First-principles data

cubic HfWMn₄ in F4̄3m
functional: MS2
average DOS within approximately ±0.2 eV of the Fermi level: 1.255 states/eV per atom

rhombohedral NaYbO₂ in R3̄m
functional: DFT-PBEsol
electron effective mass: 0.38 m_e

monoclinic C₂₂H₁₇N in C2, at a pressure of 1 GPa
functional: HSE06+D3
d_max from H to its first coordination shell: 1.082 Å
volume change: -6.585 %

monoclinic TiTaNb₂W₄ in C2/m
functional: DFT-r2SCAN
lattice parameter a: 5.559 Å
cell length b: 9.063 Å
c-axis lattice parameter: 5.612 Å
density ρ: 14.36 g/cc
average nearest-neighbor distance: 2.769 Å
angle between the a and c axes of the conventional cell: 109.8 deg

trigonal K₂SrO₂ in P3̄m1
functional: DFT-PBEsol
density ρ: 2.745 g/cc
average nearest-neighbor distance: 2.557 Å
lattice parameter a: 3.792 Å
c-axis lattice parameter: 9.611 Å
average distance from the K site to its 7 nearest neighbors: 3.126 Å

tetragonal CoAg₂Cu in P4/mmm
functional: DFT-r2SCAN
density ρ: 9.709 g/cc
average nearest-neighbor distance: 2.721 Å
lattice parameter a: 2.730 Å
c-axis lattice parameter: 7.763 Å
average distance from the Ag site to its 12 nearest neighbors: 2.735 Å

cubic MnNi₂Li in Fm3̄m, in the MnPd₂Li lattice
functional: MS-B86bl
magnetization M: 1.28 μB per atom

tetragonal Pt₅Zn in P4/mmm
functional: PET-OMat-S (machine-learned potential)
lowest Γ-point phonon frequency excluding acoustic modes (imaginary reported as negative): 47.85 1/cm

orthorhombic MnB₄ in Immm, biaxial ε∥ = +2.4%, (100) plane
functional: DFT-r2SCAN
V/N: 7.6 A^3/atom
observed: unstrained MnB4 (C2/m): volume = 7.33 Å³/atom (diffraction)

orthorhombic CoNiAgCu in Pmm2
functional: DFT-PBEsol
B0: 173 GPa

orthorhombic In₃Se in Imm2, in the In₃Te lattice
functional: DFT-r2SCAN
calculated energy gap: 0.00 eV

tetragonal TaV₂Nb₂Si₁₀ in I4/mmm, at a pressure of 7.5 GPa
functional: DFT-r2SCAN
V/N: 13.3 A^3/atom

tetragonal Fe₂CoPd in I4/mmm
functional: PET-OMat-S (machine-learned potential)
second-order elastic constant C44: 84.02 GPa
Poisson's ratio (Hill): 0.346
longitudinal wave velocity of the polycrystalline aggregate: 4.769 km/s
speed of sound (shear waves, polycrystal): 2.314 km/s
ΘD (elastic): 331.9 K

monoclinic Al₃AsS₃ in Cm
functional: MACE-MPA-0 (machine-learned potential)
lowest Γ-point phonon frequency excluding acoustic modes (imaginary reported as negative): 78.00 1/cm

C8H2F4S4 in C2/m, at 4.5 GPa
functional: HSE06+D3
calculated smallest direct gap: 2.850 eV
hole effective mass (harmonic mean over directions): 1.379 m_e

orthorhombic Co₂PtPd in Pmmm
functional: EAM (force field)
B0: 222 GPa

tetragonal RbCuCoTe₂ in I4̄m2
functional: DFT-r2SCAN
average DOS within approximately ±0.2 eV of the Fermi level: 0.338 states/eV per atom
spin polarization ratio near the Fermi energy: -20.20 %
largest local magnetic moment (spin contribution): 2.270 μB

tetragonal BaPbCl₄ in P4/mmm
functional: SCAN
electron effective mass: 0.46 m_e

cubic Ti₆PdPt in Pm3̄
functional: OFR2
V/N: 15.7 A^3/atom

rhombohedral Mo₂CoAl₃ in R3̄m
functional: DFT-r2SCAN
heat of formation: -0.34 eV/atom

monoclinic Pb₂P₃O₁₀ in Cm
functional: DFT-PBEsol
average DOS within approximately ±0.4 eV of the Fermi level: 0.307 states/eV per atom

trigonal Ta₃Co₂Mo₄ in P3̄m1, in the Ta₃W₂Mo₄ lattice
functional: DFT-r2SCAN
magnetization M: 0.48 μB per atom

hexagonal ReCo₃ in P6₃/mmc, in the ReIr₃ lattice
functional: DFT-PBEsol
remark: doubtful
average DOS within approximately ±0.2 eV of the Fermi level: 1.223 states/eV per atom

tetragonal Zn₂PbSe₄ in I4̄2m
functional: DFT-r2SCAN
V/N: 26.2 A^3/atom

tetragonal ordered Ta₀.₅Nb₂.₅W₂Co in I4mm
functional: DFT-PBEsol
heat of formation: -0.03 eV/atom

monoclinic TiWNi₂Si₄ in P2/m
functional: mBEEF
remark: doubtful: it includes the strain energy of another functional's geometry
heat of formation: -0.27 eV/atom

tetragonal CaMn₂P₂ in I4/mmm, biaxial ε∥ = -1%, (001) plane
functional: DFT-PBEsol
E_strain: 2.593 meV per atom
avg. in-plane stress (+ = tension): -2.651 GPa

tetragonal Sr₂Zn₄Ga₃Sn in P4̄m2, at a pressure of 6 GPa
functional: DFT-HSE06
average DOS within approximately ±0.2 eV of the Fermi level: 0.284 states/eV per atom

trigonal CsCaSbCl₆ in P312
functional: DFT-HSE06
lattice parameter a: 7.110 Å
c-axis lattice parameter: 7.663 Å
density ρ: 2.512 g/cc
average nearest-neighbor distance: 2.767 Å

corundum-type Mg₄Ta₂O₉, ordered, space group P3̄c1, 50% unlike pairs
functional: MACE-MPA-0 (machine-learned potential)
V/N: 11.2 A^3/atom
observed: Mg4Ta2O9 (P-3c1): volume = 10.82 Å³/atom (diffraction)

BaMoH6 in R-3m
functional: DFT-PBEsol
calculated energy gap: 0.00 eV

tetragonal PbNbNO₂ in P4/mmm, at a pressure of 12 GPa
functional: DFT-HSE06
calculated energy gap: 0.45 eV